Simulation summary

Q: What does r²SCAN give for the Fe-Pt compound FePt5 in #123 (FM configuration)?
A: The calculated band gap is 0.00 eV.

Q: What does optB88-vdW give for the Au-Cu compound Au2Cu in #63?
A: The density of states within about 0.4 eV of the Fermi energy is 0.275 states/eV per atom.

Q: What does HSE give for Ba2LaRuO6 (barium lanthanum ruthenium oxide) in #148 (+0.8% uniaxial strain parallel to [1-100])?
A: The unit-cell edge length c is 14.67 angstrom, the density ρ is 6.528 g/cm3, the average nearest-neighbor distance is 2.153 angstrom, the shortest bond length from O to its first coordination sphere is 1.950 angstrom, the maximum first-shell O–neighbour separation r_max is 1.952 angstrom and the ⟨ε_⊥⟩ is -0.332 %.

Experimentally, HgS (F-43m) has a volume of 25.05 Å³/atom (diffraction).
Task: estimate the r²SCAN result for beta-HgS.
Answer: atomic volume 26.2 Å3/atom